DFT results

With Stillinger-Weber (force field), we obtain for ordered Cd0.75Hg0.25Se0.5Te0.5 (space group #25) (-1% biaxial strain in the (001) plane) an average volume per atom of 30.5 Å³ per atom.
Calculations on ZrAl (space group #123) with DFT (PBEsol) yield an average volume per atom of 18.7 Å³ per atom.
With PET-OMAD-S+D3(BJ) (machine-learned potential), we obtain for Ga5AlSb6 (space group P3m1) (-1.5% biaxial strain in the (11-20) plane) an average volume per atom of 27.1 Å³ per atom.
With DFT (PBE), we obtain for KSrHfBiO6 (space group #216) an average volume per atom of 14.6 Å³ per atom.
With PBE+D3(BJ), we obtain for ordered GaSe0.75S0.25 (space group #156) an average volume per atom of 23.8 Å³ per atom.
Calculations on Hg2ZnS2Se (space group #156) (-3% uniaxial strain along [1-100]) with PET-OMat-S (machine-learned potential) yield an average volume per atom of 25.5 Å³ per atom.
With GFN1-xTB (tight binding), we obtain for beta-silicon nitride (+2.4% uniaxial strain along [1-100]) an average volume per atom of 11.4 Å³ per atom. When unstrained Si3N4 (P63/m) is measured, the volume is 10.39 Å³/atom (150 K, diffraction).
With TPSS, we obtain for GeSi3C3Sn (space group P3m1) an average volume per atom of 14.2 Å³ per atom.
With PET-OMAD-S (machine-learned potential), we obtain for SnSi3 (space group R3m) (+1.5% uniaxial strain along [11-20]) an average volume per atom of 23.4 Å³ per atom.
Calculations on ScAlO3 (space group R3c) with MACE-MPA-0 (machine-learned potential) yield an average volume per atom of 10.0 Å³ per atom. Experimentally, ScAlO3 (Pnma) has a volume of 9.30 Å³/atom (293 K, diffraction).
Calculations on TaTiSi2 (space group Pmmm) with DFT (PBE) yield an average volume per atom of 15.3 Å³ per atom.
With DFT (PBEsol), we obtain for TaWCrN3 (space group P-6) an average volume per atom of 10.3 Å³ per atom.
Calculations on ordered KTa0.5Nb0.5O3 (space group #38) (+0.75% biaxial strain in the (001) plane) with DFT (PBEsol) yield an average volume per atom of 12.8 Å³ per atom.
Calculations on ordered Ta0.8Nb0.2C (space group #139) with PET-OMAD-S (machine-learned potential) yield an average volume per atom of 11.0 Å³ per atom.
With PET-OMAD-S+D3(BJ) (machine-learned potential), we obtain for CuAsCl4 (space group C2/m) an average volume per atom of 20.8 Å³ per atom.
Calculations on MoIrCoNi (space group Pmmm) with DFT (PBEsol) yield an average volume per atom of 12.4 Å³ per atom.